DFT results

Calculations on 2H-CuInO2 in P63/mmc (-1% biaxial strain in the (0001) plane) with PBE+D3 yield an atomic volume of 13.9 Å^3/atom. Measurements on unstrained CuInO2 (R-3m) find a volume of 13.60 Å³/atom (diffraction).

With PBE+D3(BJ), we obtain for Li₂AuSn in F-43m an atomic volume of 16.5 Å^3/atom. Measurements on it find a volume of 16.68 Å³/atom (diffraction).

Calculations on Mg₈S₄Se₃Te in P3m1 (+2.25% biaxial strain in the (0001) plane) with r2SCAN yield an atomic volume of 25.8 Å^3/atom.

Calculations on In₇P₆As in R3m (-0.8% biaxial strain in the (0001) plane) with PET-OMat-S (machine-learned potential) yield an atomic volume of 26.6 Å^3/atom.